DFT results

HISS predicts that CaRhP (P213) has a density of states within about 0.4 eV of the Fermi level of 0.198 states/eV per atom. r²SCAN+SOC gives AuCu8 (I4/mmm) a density of states within about 0.2 eV of the Fermi level of 0.282 states/eV per atom. r²SCAN gives SrNiSi3 (I4mm) a lattice constant a of 4.173 Å, a lattice constant c of 9.776 Å, a density of 4.499 g/cm³, a mean distance to the nearest neighbour of 2.488 Å and a shortest distance between two atoms of 2.326 Å. In experiments on it, a = 4.193 Å (X-ray powder diffraction). vdW-DF2 gives 3R-TaSe2 a density of states within about 0.4 eV of the Fermi level of 0.726 states/eV per atom.